Simulation summary

According to PBEsol, FeNiB₂ in I4̄m2, tetragonal (under biaxial strain of -1.5% in the (110) plane) has a lattice constant a of 2.921 Å, a lattice constant c of 14.34 Å, a density of 7.396 g/cm³, a mean distance to the nearest neighbour of 1.917 Å, a shortest distance from B to its first shell of neighbours of 1.789 Å and a longest distance from B to its first shell of neighbours of 1.789 Å. In the lab, unstrained SrTiO3 (Pm-3m) shows a = 3.904 Å (neutron powder diffraction). In the lab, unstrained SrTiO3 (isometric, Pm-3m) shows a density of 5.13 g/cm³ (single crystal). At the LDA level, cubic SrTiO₃ (+2.4% uniaxial deformation along [111]) shows a lattice constant a of 3.878 Å, a density of 5.229 g/cm³, a mean distance to the nearest neighbour of 2.094 Å, a shortest distance from O to its first shell of neighbours of 1.939 Å, a longest distance from O to its first shell of neighbours of 1.939 Å and a mean transverse strain of -0.590 %. At the PBE level, CuPt-ordered In₀.₅Ga₀.₅As (under biaxial strain of +0.5% in the (0001) plane) shows a lattice constant a of 4.242 Å, a lattice constant c of 20.68 Å, a density of 5.169 g/cm³, a mean distance to the nearest neighbour of 2.542 Å, a shortest distance from Ga to its first shell of neighbours of 2.484 Å and a longest distance from Ga to its first shell of neighbours of 2.566 Å. According to PBEsol, FeCoPd in P3m1, trigonal (+2% uniaxial deformation along [0001]) has a lattice constant a of 2.612 Å, a lattice constant c of 6.297 Å, a density of 9.869 g/cm³, a mean distance to the nearest neighbour of 2.506 Å, a shortest distance from Fe to its first shell of neighbours of 2.452 Å and a longest distance from Fe to its first shell of neighbours of 2.647 Å. At the PBE level, WCrB₈ in C2/m, monoclinic (under biaxial strain of -3% in the (100) plane) shows a lattice constant a of 7.576 Å, a lattice constant b of 2.837 Å, a lattice constant c of 7.221 Å, a density of 6.968 g/cm³, a mean distance to the nearest neighbour of 1.811 Å and a shortest distance from W to its first shell of neighbours of 2.161 Å. According to LDA, TiNiCu in I4mm, tetragonal (-1% uniaxial deformation along [110]) has a lattice constant a of 3.048 Å, a lattice constant c of 7.753 Å, a density of 7.843 g/cm³, a mean distance to the nearest neighbour of 2.480 Å, a shortest distance from Cu to its first shell of neighbours of 2.504 Å and a longest distance from Cu to its first shell of neighbours of 2.583 Å. As measured, unstrained NaNbO3 (lueshite, Pbcm) has a density of 4.44 g/cm³. As measured, unstrained NaNbO3 (phase II, tetragonal, P4/mbm) has a = 5.564, c = 3.943 Å (873 K). At the PBE level, T2-phase NaNbO₃ (under biaxial strain of -1% in the (110) plane) shows a lattice constant a of 5.512 Å, a lattice constant c of 3.943 Å, a density of 4.544 g/cm³, a mean distance to the nearest neighbour of 2.086 Å, a shortest distance from Na to its first shell of neighbours of 2.504 Å and a longest distance from Na to its first shell of neighbours of 3.079 Å. According to PBE, ordered Cd₀.₅Zn₀.₅Se₀.₅S₀.₅ in I2₁2₁2₁, orthorhombic has a lattice constant a of 5.786 Å, a lattice constant b of 5.795 Å, a lattice constant c of 11.74 Å, a density of 4.875 g/cm³ and a mean distance to the nearest neighbour of 2.456 Å.